Simulation summary

With PBE, we obtain for SnC3 (P-4m2) a cell volume per atom of 10 Å³/atom.
With EAM (force field), we obtain for Fe3Co8Pd (P2/m) a cell volume per atom of 12 Å³/atom.
With rev-vdW-DF2, we obtain for Rb4PtPdF12 (R-3m) (-1.6% biaxial strain in the (0001) plane) a cell volume per atom of 17 Å³/atom.
With PBEsol, we obtain for TiCoCuAl (P4mm) a cell volume per atom of 13 Å³/atom.
Calculations on GaAlAsSb (R3m) (-1% biaxial strain in the (0001) plane) with PET-OMat-S (machine-learned potential) yield a cell volume per atom of 27 Å³/atom.
With PBE, we obtain for α-Ga4GeO8 (C2/m) (at 12 GPa) a cell volume per atom of 10 Å³/atom. In experiments on Ga4GeO8 (C2/m) at ambient pressure, the volume is 10.84 Å³/atom (diffraction).
With PBE, we obtain for ordered Zr0.5Ti0.5Si2 (Pmmn) (+1% biaxial strain in the (010) plane) a cell volume per atom of 16 Å³/atom.
Calculations on rutile-type calcium dibromide (P4_2/mnm) with PBEsol yield a cell volume per atom of 33 Å³/atom. When CaBr2 (Pnnm) is measured, the volume is 32.74 Å³/atom (diffraction).
Calculations on MnSe (manganese monoselenide) (P6_3/mmc) (+0.5% uniaxial strain along [0001]) with r2SCAN yield a cell volume per atom of 20 Å³/atom. In experiments on unstrained MnSe (P63mc), the volume is 24.70 Å³/atom (diffraction).
Calculations on alpha-elemental gallium with PET-OMat-S (machine-learned potential) yield a cell volume per atom of 20 Å³/atom. Experiment gives Ga (Cmce) a volume of 19.59 Å³/atom (diffraction).
Calculations on Zn4SSe2Te (Pm) with PBE yield a cell volume per atom of 24 Å³/atom.
With rev-vdW-DF2, we obtain for ordered W0.25Mo0.75Te2 (Imm2) a cell volume per atom of 25 Å³/atom.
With PET-MAD-S 1.6 (machine-learned potential), we obtain for In2Ga2As3Sb (Pm) a cell volume per atom of 27 Å³/atom.
Calculations on AuInSn3 (Cc) (+0.5% biaxial strain in the (100) plane) with revPBE yield a cell volume per atom of 27 Å³/atom.
Calculations on B2 TiZn (Pm-3m) with LDA yield a cell volume per atom of 14 Å³/atom.
With rev-vdW-DF2, we obtain for ordered In0.5Ga0.5Se (R3m) (+1.5% uniaxial strain along [1-100]) a cell volume per atom of 27 Å³/atom.
Calculations on FeGeSi (Ima2) (spins ferromagnetic) with PBEsol yield a cell volume per atom of 13 Å³/atom.
Calculations on ordered Ga0.5Al0.5 (Aem2) with PBE+D3(BJ) yield a cell volume per atom of 19 Å³/atom.
Calculations on Ni6GaSn (P-6m2) (+1.2% biaxial strain in the (0001) plane) with SevenNet-l3i5 (machine-learned potential) yield a cell volume per atom of 12 Å³/atom.
Calculations on Ba2ZrSnO6 (P4/mmm) (+1% biaxial strain in the (001) plane) with PBEsol yield a cell volume per atom of 15 Å³/atom.
With rev-vdW-DF2, we obtain for SnGeSeTe (Pmn2_1) (-0.75% uniaxial strain along [100]) a cell volume per atom of 28 Å³/atom.
With PET-OMat-S (machine-learned potential), we obtain for ordered Mg0.25Zn0.75O (Pm) a cell volume per atom of 12 Å³/atom.
Calculations on In2GaAlN4 (P3m1) (P3m1 order with 40% unlike pairs) with PET-OMAD-S (machine-learned potential) yield a cell volume per atom of 13 Å³/atom.
With MACE-MPA-0 (machine-learned potential), we obtain for AuSbTe2 (R3m) a cell volume per atom of 29 Å³/atom.